According to PBEsol, a sheet of bismuth sulfide (Bi2S3) (+1% biaxial strain in its plane) has a calculated bandgap of 1.38 eV.
At the PBE+D3(BJ) level, Ge3SiO8 [Cmmm] (+2% biaxial strain in the (001) plane) shows a calculated bandgap of 1.85 eV.
At the r2SCAN level, intermetallic NbWMo [P3m1] shows a calculated bandgap of 0.00 eV.
At the GW (G₀W₀@PBE) level, ScAl3B2N6 [P3m1] (at 16 GPa) shows a calculated bandgap of 4.10 eV.
At the AM05 level, rubidium manganese fluoride (Rb2MnF6) [Fm-3m] shows a calculated bandgap of 2.40 eV.
At the LDA level, a sheet of TaHfS2Te2 shows a calculated bandgap of 0.00 eV.
According to PBEsol+D3(BJ), Zn7MgS6Se2 [P3m1] has a calculated bandgap of 1.49 eV.
At the r2SCAN level, ZrMg2GeO6 [R3] shows a calculated bandgap of 4.70 eV.
According to LAK, cobalt nickel silicide (CoNi3Si8) [R-3m] has a calculated bandgap of 0.00 eV.
According to HSE06@PBE, willemite-II Si3N4 [I-43d] (+0.75% uniaxial strain along [111]) has a calculated bandgap of 5.53 eV. Measurements on unstrained Si3N4 (amorphous) find a band gap of 5.0 eV (298 K).
According to WC, M'-TaYO4 has a calculated bandgap of 4.02 eV. In the lab, TaYO4 (P2/c) shows an optical gap of 5.1 eV (at an unstated temperature, from absorption and luminescence, on a powder).
At the revPBE level, Al4SbAs3 [Pmm2] shows a calculated bandgap of 0.92 eV.